F6KMn2Rb (space group Fm-3m, #225) | GGA-PBEsol | mean atomic volume 14.7 Å3/atom
rock-salt ScN (space group Fm-3m) | TPSS | mean atomic volume 11.5 Å3/atom [measured: volume 10.94 Å³/atom (diffraction)]
LaO6ScY2 (space group R3, #146), uniaxial strain ∥ [11-20]: -1% | MACE-MPA-0 (machine-learned potential) | mean atomic volume 14.6 Å3/atom
cinnabar mercury telluride | rev-vdW-DF2 | mean atomic volume 32.1 Å3/atom [measured: HgTe (F-43m): volume 33.50 Å³/atom (diffraction)]
cubic strontium zirconate (space group Pm-3m, #221) | LAK | mean atomic volume 14.6 Å3/atom [measured: SrZrO3 (Pnma): volume 13.79 Å³/atom (diffraction)]
SnSi3 (space group P-4m2) | vdW-DF-cx | mean atomic volume 23.9 Å3/atom
Eu3In4Pt4 (space group I-43m, #217) | GGA-PBEsol | mean atomic volume 24.1 Å3/atom
Hg6SeTe5 (space group P3m1, #156) | MACE-MPA-0 (machine-learned potential) | mean atomic volume 36.1 Å3/atom
ScY (space group P-6m2, #187), (0001)-plane biaxial strain: +2.4% | GGA-PBE | mean atomic volume 29.8 Å3/atom
sodium indate (space group R-3m, #166), (0001)-plane biaxial strain: +2.4% | revPBE+D3 | mean atomic volume 13.5 Å3/atom
tantalum diselenide (space group P63/mmc, #194), pressure: 4 GPa | LDA | mean atomic volume 19.5 Å3/atom [measured: TaSe2 (P63/mmc) at ambient pressure: volume 21.58 Å³/atom (diffraction)]
BaO2Sr (space group R-3m, #166), (0001)-plane biaxial strain: -4.5% | MACE-MPA-0 (machine-learned potential) | mean atomic volume 18.4 Å3/atom
Cr2F5 (space group C2/c), -0.75% uniaxial strain along [010] | revPBE | mean atomic volume 13.3 Å3/atom [measured: unstrained Cr2F5 (C2/c): volume 12.85 Å³/atom (diffraction)]
eta carbide (Fe2C), NM calculation | GGA-PBEsol | mean atomic volume 8.8 Å3/atom
In2Ga2SbAs3 (space group R3m) | GFN1-xTB (tight binding) | mean atomic volume 26.6 Å3/atom
AsClCuGa (space group I212121, #24) | PET-OMAD-S (machine-learned potential) | mean atomic volume 21.5 Å3/atom
Al2N3Sc (space group P3m1, #156), uniaxial strain ∥ [1-100]: +4.5% | PET-MAD-S 1.6 (machine-learned potential) | mean atomic volume 11.9 Å3/atom
Be3HgS2Se2 (space group Pmm2, #25) | PET-MAD-S 1.6+D3(BJ) (machine-learned potential) | mean atomic volume 18.0 Å3/atom
Ga4In4SSe7 (space group P3m1, #156), pressure: 4 GPa | LDA | mean atomic volume 23.0 Å3/atom
cubic cesium lead bromide (space group Pm-3m, #221) | SevenNet-l3i5 (machine-learned potential) | mean atomic volume 43.5 Å3/atom [measured: volume 40.45 Å³/atom (diffraction)]
TaTi (space group Cmmm, #65) | CHGNet 0.3.0 (machine-learned potential) | mean atomic volume 17.6 Å3/atom
PtNi3Ge4 (space group P21/m) | MACE-MPA-0 (machine-learned potential) | mean atomic volume 14.6 Å3/atom
O4SiSn (space group P21, #4), uniaxial strain ∥ [100]: +3.6% | r²SCAN | mean atomic volume 14.9 Å3/atom
GaN4ScY2 (space group R-3m, #166) | GGA-PBE | mean atomic volume 12.7 Å3/atom
Ag2HgI4 (space group I-4) | PET-OMat-S+D3(BJ) (machine-learned potential) | mean atomic volume 36.0 Å3/atom [measured: volume 36.01 Å³/atom (diffraction)]
KNaO6P2 (space group R3, #146) | SevenNet-0 (machine-learned potential) | mean atomic volume 10.5 Å3/atom
alpha-quartz germanium dioxide | rigid-ion Morse (force field) | mean atomic volume 16.6 Å3/atom [measured: volume 13.53 Å³/atom (diffraction)]
GeSi3Ti2 (space group C2, #5) | SevenNet-0 (machine-learned potential) | mean atomic volume 14.7 Å3/atom
zirconium silicate (space group P2/c, #13) | GGA-PBEsol | mean atomic volume 11.2 Å3/atom [measured: ZrSiO4 (I41/amd): volume 10.94 Å³/atom (diffraction)]
CoRu (space group P3m1, #156) | GGA-PBEsol | mean atomic volume 11.9 Å3/atom
Ge2Hg3K2S8 (space group C2, #5), uniaxial strain ∥ [100]: -1.5% | CHGNet 0.3.0 (machine-learned potential) | mean atomic volume 27.9 Å3/atom [measured: unstrained Ge2Hg3K2S8 (C2): volume 25.76 Å³/atom (293 K, diffraction)]
BaMnO7P2 (space group P-1, #2) | PBE+U | mean atomic volume 13.9 Å3/atom